Calculated properties

Pt6GeSi2 (P-62m, #189) (+1% biaxial strain in the (0001) plane) was studied in DFT-PBE, where its lattice constant a equals 6.735 angstrom, its unit cell dimension c equals 3.507 angstrom, its mass density equals 15.66 g cm⁻³, its average nearest-neighbour interatomic distance equals 2.458 angstrom, its smallest first-neighbour distance of silicon equals 2.389 angstrom and its maximum first-shell Si–neighbour separation r_max equals 2.389 angstrom. PbZrO3 (Pm-3m, #221) (at 5 GPa) was studied in BLYP, where its wavenumber of the lowest-lying optical phonon at the Brillouin zone centre (negative if imaginary) equals -120.2 cm-1. Within DFT (LDA), Co3PdSi4 (R3, #146) is found to have a density of states within about 0.2 eV of the Fermi energy of 0.431 states/eV per atom. orthorhombic tridymite (SiO2) (C2221) (+3% biaxial strain in the (100) plane) was studied in non-SCC DFTB (tight binding), where its volume equals 15.0 A^3/atom. In the lab, unstrained SiO2 (C2221) shows a volume of 15.08 Å³/atom (diffraction). PbSiC2 (P3m1, #156) was studied in HSE06@PBE, where its calculated band gap equals 1.03 eV. Hg4Se3Te (P3m1) was studied in DFT-PBEsol, where its polycrystalline shear modulus in the Voigt-Reuss-Hill approximation equals 13.34 GPa, its Young's modulus (Voigt–Reuss–Hill average) equals 36.63 GPa, its c11 equals 66.61 GPa, its c12 equals 42.47 GPa, its c13 equals 33.78 GPa and its c33 equals 78.67 GPa. Within SevenNet-l3i5 (machine-learned potential), Pt7NiGe4Si4 (Pm, #6) is found to have a formation energy from the elements of -0.56 eV atom⁻¹. Within DFT-PBEsol, Ti3W3Ru7 (R3m, #160) (+2.4% biaxial strain in the (0001) plane, other dimensions held) is found to have a density of states within about 0.4 eV of the Fermi energy of 1.252 states/eV per atom, an energy relative to the unstrained structure of 28.69 meV atom⁻¹ and an avg. in-plane stress (+ = tension) of 12.62 GPa. SrH4O3 (Pmc21, #26) was studied in optB88-vdW, where its electron effective mass equals 0.48 m_0. Ag2Nb4O11 (C2/m) was studied in PBE0, where its calculated direct gap Eg,dir equals 3.844 eV. In the lab, Ag2Nb4O11 (R3c) shows a smallest direct gap of 3.3 eV (powder, UV-visible diffuse reflectance). CoNiF4 (Cmmm) was studied in DFT-PBE, where its lattice constant a equals 6.688 angstrom, its cell length b equals 6.694 angstrom, its unit cell dimension c equals 3.152 angstrom, its mass density equals 4.557 g cm⁻³ and its average nearest-neighbour interatomic distance equals 2.029 angstrom. Mn7SnO12 (R-3) was studied in PBE+U, where its volume equals 10.7 A^3/atom. Within PBE+D4, LiCu7O4 (C2/m, #12) is found to have an electron effective mass of 2.48 m_0. CrO2 (Pnma, #62) (no spin) was studied in DFT-r2SCAN (remark: doubtful: it includes the strain energy of another functional's geometry), where its energy relative to the FM-initialized state equals 1049 meV per Cr atom. Ba2ZrTiO6 (P4/mmm, #123) (+3% uniaxial strain along [001], other dimensions held) was studied in DFT-r2SCAN (remark: doubtful), where its electron effective mass equals 0.75 m_0. Within MS2, Pb2ZrTiO6 (P4mm, #99) is found to have a calculated direct gap Eg,dir of 2.871 eV. Within DFT-PBE, SrPbTiSnO6 (Pmmm, #47) (at 2.5 GPa) is found to have a volume of 13.0 A^3/atom. Within DFT-PBEsol, a sheet of ScBCO (remark: without LO-TO splitting) is found to have a highest optical phonon frequency at Γ of 728 cm-1. Within DFT-PBE, Ni2Co3Al5 (P-6m2, #187) is found to have a density of states within about 0.2 eV of the Fermi energy of 0.887 states/eV per atom, a spin polarisation in the vicinity of the Fermi level of -57.69 % and a maximum site-projected spin moment of 1.802 μB. Within DFT-r2SCAN, MnSiN2 (Pna21, #33) (+2.4% biaxial strain in the (001) plane) is found to have a magnetic moment per atom of 0.00 μB per atom. HfSSe (P2/m, #10) (+1% uniaxial strain along [001]) was studied in PET-OMat-S+D3(BJ) (machine-learned potential), where its energy relative to the unstrained structure equals 0.863 meV atom⁻¹ and its tension-positive uniaxial stress equals 1.214 GPa. Within DFT-PBE, InGa6AlN8 (P-42m) (-1.2% biaxial strain in the (001) plane) is found to have a lattice constant a of 4.538 angstrom, a unit cell dimension c of 9.285 angstrom, a mass density of 5.838 g cm⁻³, an average nearest-neighbour interatomic distance of 1.957 angstrom, a smallest first-neighbour distance of nitrogen of 1.902 angstrom and a maximum first-shell N–neighbour separation r_max of 2.127 angstrom. Ag3BO3 (R-3c) was studied in DFT-PBE, where its lattice constant a equals 9.825 angstrom, its unit cell dimension c equals 14.45 angstrom, its mass density equals 6.310 g cm⁻³, its average nearest-neighbour interatomic distance equals 1.713 angstrom, its smallest first-neighbour distance of silver equals 2.145 angstrom and its maximum first-shell Ag–neighbour separation r_max equals 2.145 angstrom. Experimentally, it has a = 9.878, c = 13.512 Å (diffraction). Within vdW-DF, YInGa2O6 (P-3m1, #164) is found to have a volume of 12.9 A^3/atom.